Simulation summary

Within r2SCAN, Li₂PtH₃ (lithium platinum hydride) in Immm is found to have a K_0 of 52 GPa. CaAu₂Si₂ (calcium gold silicide) in I4/mmm was studied in PBEsol, where its K_0 equals 106 GPa. Hf4BN3 in Pm-3m was studied in r2SCAN, where its K_0 equals 251 GPa. Within r2SCAN+rVV10, GaGe₂Bi in I-42d is found to have a K_0 of 55 GPa. Hf₃Ti₅N₁₀ (hafnium titanium nitride) in C2/m was studied in r2SCAN, where its K_0 equals 257 GPa. Within r2SCAN, CuAu4Sn in R3 is found to have a K_0 of 131 GPa. Y₂S₃ (yttrium sulfide) in Pnma was studied in r2SCAN, where its K_0 equals 83 GPa. Sr₅Pd₄S (strontium palladium sulfide) in Immm was studied in r2SCAN, where its K_0 equals 44 GPa. Within r2SCAN+U, Ni₂PtO₄ (nickel platinum oxide) in Cmmm is found to have a K_0 of 141 GPa. Within r2SCAN, Cu₂AuVSe₄ (copper gold vanadium selenide) in P-3m1 is found to have a K_0 of 69 GPa. Within r2SCAN+rVV10, rock-salt lanthanum monotelluride in Fm-3m is found to have a K_0 of 61 GPa. Experiment gives it a bulk modulus of 60.6 GPa. Within r2SCAN, YSi₈O in R-3m is found to have a K_0 of 101 GPa. Within r2SCAN, beta-magnesium silver antimonide is found to have a K_0 of 62 GPa. LiWOF₄ in P4/n was studied in r2SCAN+U, where its K_0 equals 28 GPa. PtVO₄ (platinum vanadium oxide) in C2/m was studied in r2SCAN+U, where its K_0 equals 101 GPa. TiV₃O (titanium vanadium oxide) in P4/mmm was studied in PBEsol, where its K_0 equals 220 GPa. TlBa₂F₇ (thallium barium fluoride) in P2₁/c was studied in r2SCAN+rVV10, where its K_0 equals 65 GPa. Within r2SCAN+rVV10, AsSF in P212121 is found to have a K_0 of 17 GPa. Within r2SCAN+rVV10, MgBe₄S₅ (magnesium beryllium sulfide) in I-4 is found to have a K_0 of 89 GPa. Within r2SCAN+rVV10, LaAcO2Te in I4mm is found to have a K_0 of 71 GPa. Within r2SCAN+rVV10, Ba₂PtIn₂BiAs₂ in P3m1 is found to have a K_0 of 51 GPa. Within r2SCAN, Li2Al2Sb2O9 in P-3c1 (no spin) is found to have a K_0 of 178 GPa. CdGe₇Te₈ in R3m was studied in r2SCAN+rVV10, where its K_0 equals 38 GPa. Within r2SCAN, Ba3Al8SnTe16 in C2 is found to have a K_0 of 21 GPa. Within r2SCAN, BiRh₃S₆ (bismuth rhodium sulfide) in P-31c is found to have a K_0 of 73 GPa. Within r2SCAN+U, BaNd₂CuO₅ (barium neodymium copper oxide) in Pnma is found to have a K_0 of 121 GPa. Within r2SCAN+rVV10, CsLiMg₃Bi₂Se in Aem2 is found to have a K_0 of 23 GPa. Within r2SCAN, kesterite copper zinc germanium sulfide in I-4 is found to have a K_0 of 83 GPa. MnAg4 in I4/m was studied in r2SCAN, where its K_0 equals 102 GPa. Within r2SCAN, Li₂Cd₃GeTe₄S₂ in P1 is found to have a K_0 of 28 GPa. Within r2SCAN, the Ba-Mg-Ag compound BaMg₃Ag₂ in P6/mmm is found to have a K_0 of 40 GPa. Li2VO3 in C2/m was studied in r2SCAN+U, where its K_0 equals 116 GPa.